Simulation summary

crystal & space group & case & theory & remark & result & experiment \\
\hline
BiSbTe3 & No. 10 & - & PBE+D3(BJ) & doubtful: the gap is so narrow that the bands may be crossed or inverted & computed min. direct gap 0.140 eV & - \\
InGaAs2 & No. 156 & - & HSE06+D3(BJ) & - & computed min. direct gap 0.451 eV & Ga0.5In0.5As (alloy, F-43m): band gap = 0.81 eV \\
PbSb2O6 & P-31m & - & revTPSS & - & computed min. direct gap 2.441 eV & - \\
wurtzite cadmium monosulfide & - & uniaxial [11-20] strain of +1% & PBEsol & - & computed min. direct gap 1.061 eV & unstrained CdS (P63mc): band gap = 2.4 eV (295 K) \\
CaSn3O4 & - & sheet, on the lattice of PbSn3O4 & vdW-DF-cx & - & computed min. direct gap 2.098 eV & - \\
layered Li2MnO3 & - & - & HSE06 & - & computed min. direct gap 4.273 eV; largest atomic spin magnetic moment 2.872 μB & band gap = 2.17 eV (powder, diffuse reflectance), ordered moment = 2.29 μB (monoclinic layered honeycomb, single crystal, for Mn, 10 K, single-crystal neutron diffraction) \\
monoclinic HfO2 & P21/c & +2% biaxial strain in the (001) plane & PBEsol & - & computed min. direct gap 3.883 eV & unstrained HfO2 (monoclinic, P21/c): smallest direct gap = 5.61 eV (powder, 300 K, diffuse reflectance) \\
BaCd2P2 & No. 164 & - & PBE0 & - & computed min. direct gap 1.908 eV & band gap = 1.46 eV (powder, photoluminescence) \\
rock-salt rubidium iodide & - & - & r2SCAN & - & computed min. direct gap 4.493 eV & band gap = 6.3 eV (NaCl structure) \\
KYS2 & R-3m & - & PBEsol & - & computed min. direct gap 2.952 eV & - \\
1T-SnSe2 & P-3m1 & - & LDA & - & computed min. direct gap 0.583 eV & smallest direct gap = 1.62 eV (optical measurement) \\
Li2TaNbO6 & R3 & +0.8% uniaxial strain along [11-20] & HSE06@PBE & - & computed min. direct gap 5.471 eV & - \\
MgGeO3 & C2/m & - & GW (G0W0@PBE) & - & computed min. direct gap 4.984 eV & MgGeO3 (Pbca): optical gap = 5.68 eV (polycrystal, 295 K, diffuse reflectance) \\
HfSi5N8 & No. 82 & - & PBE & - & computed min. direct gap 3.503 eV & - \\
titanium orthosilicate & No. 65 & - & GW (G0W0@PBEsol) & - & computed min. direct gap 2.851 eV & - \\
Cd2ZnTe3 & No. 44 & ε_biax = -2% in the (010) plane & HSE06@PBE & - & computed min. direct gap 1.571 eV & - \\
Pb2Nb2O7 & No. 227 & -2.4% biaxial strain in (001), no Poisson relaxation & HSE06@PBE & - & computed min. direct gap 2.477 eV & - \\
rubidium tantalate & No. 38 & - & GW (G0W0@LDA) & - & computed min. direct gap 4.731 eV & - \\
InAl2Sb3 & No. 1 & uniaxial [001] strain of +3% & r²SCAN+D3(BJ)-ATM & - & computed min. direct gap 1.057 eV & - \\
LiCu3O2 & No. 166 & under 2.5 GPa pressure & r²SCAN+D3(BJ) & - & computed min. direct gap 1.545 eV & - \\
MgZnO2 & No. 8 & - & PBE0@PBE & - & computed min. direct gap 4.317 eV & MgZnO2 (alloy, P63mc): band gap = 4.5 eV (film) \\
indium oxide bromide & No. 59 & - & HSE06@PBE & - & computed min. direct gap 3.268 eV & - \\
Ga3P2As & Cc & - & HSE06@PBE & - & computed min. direct gap 2.184 eV & - \\
4H-SiC & P63mc & +2.4% biaxial strain in the (0001) plane & HSE06@PBE & - & computed min. direct gap 4.301 eV & unstrained SiC (cubic, F-43m): smallest direct gap = 6.0 eV (300 K) \\